We ran r²SCANh on ThOTe (thorium oxide telluride) (P4/nmm, No. 129) (remark: it relaxed far from the starting structure) and found that its volume per atom is 24 Å^3/atom. Measurements on ThOTe (P4/nmm) find a volume of 21.47 Å³/atom (diffraction).
We ran rVV10 on ZnTe (zinc telluride) and found that its volume per atom is 30 Å^3/atom. As measured, it has a volume of 28.08 Å³/atom (diffraction).
When rock-salt europium(II) selenide is calculated with vdW-DF3-opt2, the volume per atom is 27 Å^3/atom. Experimentally, it has a volume of 29.66 Å³/atom (diffraction).
We ran hybrid DFT (HSE06) on Nb₅Ga₃ intermetallic (I4/mcm, No. 140) and found that its volume per atom is 17 Å^3/atom. Experiment gives it a volume of 16.78 Å³/atom (diffraction).
We ran AM05 on α-copper thiocyanate and found that its volume per atom is 16 Å^3/atom. In the lab, it shows a volume of 16.53 Å³/atom (diffraction).
When rock-salt tantalum monocarbide is calculated with DFT (r2SCAN), the volume per atom is 11 Å^3/atom. In experiments on TaC (Fm-3m), the volume is 11.04 Å³/atom (diffraction).
When Li2B4O7 (I41cd) is calculated with DFT-PBE, the volume per atom is 10 Å^3/atom. When Li2B4O7 (I41cd) is measured, the volume is 8.85 Å³/atom (diffraction).
We ran hybrid DFT (HSE06) on In₂BP₃O₁₂ (P6₃/m, No. 176) and found that its volume per atom is 13 Å^3/atom. Experiment gives it a volume of 12.42 Å³/atom (293 K, diffraction).
When AgAlTe2 (I-42d) is calculated with OFR2, the volume per atom is 30 Å^3/atom. Experimentally, it has a volume of 29.31 Å³/atom (diffraction).
When Cr2O3 (R-3c) is calculated with MS2, the volume per atom is 10 Å^3/atom. In the lab, it shows a volume of 9.64 Å³/atom (diffraction).
When beta-thorium disilicide is calculated with r²SCAN+D4, the volume per atom is 20 Å^3/atom. In the lab, it shows a volume of 19.35 Å³/atom (diffraction).
When AlB2-type hafnium diboride (P6/mmm, No. 191) is calculated with optB88-vdW, the volume per atom is 10 Å^3/atom. Experimentally, it has a volume of 9.90 Å³/atom (diffraction).
When ZnEuGeS₄ (Fddd, No. 70) is calculated with PBE0, the volume per atom is 24 Å^3/atom. Experimentally, ZnEuGeS4 (Fddd) has a volume of 23.04 Å³/atom (296 K, diffraction).
When the rhodium silicide Rh₂Si (Pnma, No. 62) is calculated with hybrid DFT (HSE06), the volume per atom is 13 Å^3/atom.
We ran DFT-PBE on delta′-Al₃Li (Pm-3m, No. 221) and found that its volume per atom is 16 Å^3/atom.
We ran HSE06+D3 on Cs₃Sb₂I₉ (caesium antimony iodide) (P-3m1, No. 164) and found that its volume per atom is 43 Å^3/atom. Measurements on it find a volume of 45.73 Å³/atom (diffraction).
We ran revPBE+D3 on spinel CdIn2O4 (Fd-3m) and found that its volume per atom is 14 Å^3/atom. Measurements on it find a volume of 13.75 Å³/atom (diffraction).
We ran rVV10 on defect chalcopyrite zinc indium telluride and found that its volume per atom is 35 Å^3/atom.
We ran revPBE on Tl3AsS4 (Pnma) (remark: it relaxed far from the starting structure) and found that its volume per atom is 36 Å^3/atom. Experiment gives Tl3AsS4 (Pnma) a volume of 27.39 Å³/atom (diffraction).
When CsCl-type thallous iodide is calculated with r²SCAN-L, the volume per atom is 39 Å^3/atom. Experimentally, it has a volume of 36.99 Å³/atom (diffraction).
When delta-NaAsSe₂ is calculated with DFT-PBE, the volume per atom is 28 Å^3/atom. Measurements on NaAsSe2 (Pbca) find a volume of 26.13 Å³/atom (diffraction).
We ran rVV10 on 3R-indium(II) selenide and found that its volume per atom is 31 Å^3/atom.
When BaCu2GeS4 (P3121) is calculated with r²SCAN0, the volume per atom is 22 Å^3/atom. Measurements on BaCu2GeS4 (P31) find a volume of 21.65 Å³/atom (diffraction).
When orthopyroxene manganese metagermanate is calculated with r²SCAN0, the volume per atom is 12 Å^3/atom. Experimentally, it has a volume of 12.20 Å³/atom (diffraction).
When sinoite (disilicon dinitride oxide) is calculated with MS2, the volume per atom is 12 Å^3/atom. In experiments on it, the volume is 11.81 Å³/atom (diffraction).
When CdCs₂Ge₃Se₈ (P2₁2₁2₁, No. 19) is calculated with DFT-PBEsol, the volume per atom is 31 Å^3/atom. In the lab, CdCs2Ge3Se8 (P212121) shows a volume of 31.10 Å³/atom (293 K, diffraction).
When rutile chromium(IV) oxide (P4₂/mnm, No. 136) is calculated with r²SCAN+U, the volume per atom is 9 Å^3/atom. In the lab, it shows a volume of 9.50 Å³/atom (diffraction).
When matlockite-type BaClF (P4/nmm) is calculated with optB88-vdW, the volume per atom is 23 Å^3/atom. When it is measured, the volume is 23.25 Å³/atom (diffraction).
We ran revPBE+D3 on A15 triniobium germanide (Pm-3n, No. 223) and found that its volume per atom is 16 Å^3/atom. When it is measured, the volume is 17.25 Å³/atom (diffraction).
We ran BLYP on L12 PtFe₃ (Pm-3m, No. 221) and found that its volume per atom is 14 Å^3/atom. Experimentally, PtFe3 (Pm-3m) has a volume of 12.97 Å³/atom (diffraction).
We ran rVV10 on MnP-type IrSi (Pnma) and found that its volume per atom is 15 Å^3/atom. In experiments on it, the volume is 13.99 Å³/atom (diffraction).
When Heusler GaMnRu₂ is calculated with MACE-MPA-0 (a learned potential that was trained on PBE), at its own relaxed structure and not DFT's, the volume per atom is 14 Å^3/atom.